Calculated properties

When MgCu3Ba2F14 in #2 is calculated with r2SCAN, the mean atomic volume is 12.6 A^3/atom.
We ran r2SCAN+rVV10 on C16H14N2O in #11 and found that its mean atomic volume is 9.3 A^3/atom.
When Ca7LiGe3H3 in #62 is calculated with r2SCAN, the mean atomic volume is 21.0 A^3/atom.
When Ru2WMg in #123 is calculated with r2SCAN, the mean atomic volume is 14.9 A^3/atom.
We ran r2SCAN on BaCu2Zn3 in P6/mmm and found that its mean atomic volume is 18.5 A^3/atom.
As measured, Ba2V3O8(OH) (P21/m) has a volume of 13.62 Å³/atom (293 K, diffraction). When Ba2V3O8(OH) in P21/m is calculated with r2SCAN+U, the mean atomic volume is 13.7 A^3/atom.
We ran r2SCAN on Al3Ba3N5 in #2 and found that its mean atomic volume is 16.2 A^3/atom.
When Ga4Np in #74 is calculated with r2SCAN, the mean atomic volume is 18.9 A^3/atom.
We ran r2SCAN on In2Pd5La in #71 and found that its mean atomic volume is 19.7 A^3/atom.
As measured, PbAs2O4 (P21/c) has a volume of 16.76 Å³/atom (diffraction). We ran r2SCAN on PbAs2O4 in #14 and found that its mean atomic volume is 17.4 A^3/atom.
In the lab, PdF4 (Fdd2) shows a volume of 12.57 Å³/atom (diffraction). When PdF4 in #19 is calculated with r2SCAN, the mean atomic volume is 12.2 A^3/atom.
When Sc4GaGeC2 in P-6m2 is calculated with r2SCAN, the mean atomic volume is 16.9 A^3/atom.
We ran r2SCAN+rVV10 on CdTbTlCl6 in #163 and found that its mean atomic volume is 30.3 A^3/atom.
We ran r2SCAN on MgRa2B6O12 in #148 and found that its mean atomic volume is 11.9 A^3/atom.
When TaRaF7 in #11 is calculated with r2SCAN, the mean atomic volume is 15.3 A^3/atom.
When PbTh3C2 in #194 is calculated with r2SCAN, the mean atomic volume is 23.7 A^3/atom.
When Hf3Co2Rh in Cmmm is calculated with r2SCAN, the mean atomic volume is 16.4 A^3/atom.
When Zn6CaSr2 in #191 is calculated with r2SCAN, the mean atomic volume is 24.0 A^3/atom.
We ran r2SCAN on CuPt2Rh in #123 and found that its mean atomic volume is 14.1 A^3/atom.
We ran r2SCAN on Ca2SrBa8 in #12 and found that its mean atomic volume is 61.9 A^3/atom.
We ran r2SCAN+rVV10 on Rb3K2NaI6 in C2/m and found that its mean atomic volume is 43.9 A^3/atom.
We ran r2SCAN on Mg3RhAu2Ga3 in P-62m and found that its mean atomic volume is 16.9 A^3/atom.
When AuTi3C2 MAX phase is calculated with r2SCAN, the mean atomic volume is 12.7 A^3/atom.
We ran r2SCAN+rVV10 on TmPbRbBr6 in #149 and found that its mean atomic volume is 38.1 A^3/atom.